First-principles data

rSCAN predicts that B2 RhAl (Pm-3m) (at 12 GPa) has a volume of 13 Å³ per atom.
SevenNet-0 (machine-learned potential) predicts that trigonal MgCu2SiO4 (P-3m1, No. 164) has a volume of 11 Å³ per atom.
CHGNet 0.3.0 (machine-learned potential) predicts that trigonal TiHf2N3 (P-3m1, No. 164) (-1.5% isotropic strain within the (0001) plane) has a volume of 11 Å³ per atom.
PBE+D4 predicts that AlAg (C2/m) has a volume of 16 Å³ per atom. As measured, AlAg (R-3m) has a volume of 17.18 Å³/atom (diffraction).
PET-OMAD-S (machine-learned potential) gives HgSi4 (Fmmm) a volume of 19 Å³ per atom.
SevenNet-0 (machine-learned potential) gives trigonal ZrVCN (P3m1, No. 156) a volume of 11 Å³ per atom.
PBE predicts that tetragonal GeSi3 (P-4m2, No. 115) (+3.6% isotropic strain within the (100) plane) has a volume of 23 Å³ per atom.
r2SCAN gives rhombohedral Al2Cu3Ru3 (R-3m, No. 166) a volume of 13 Å³ per atom.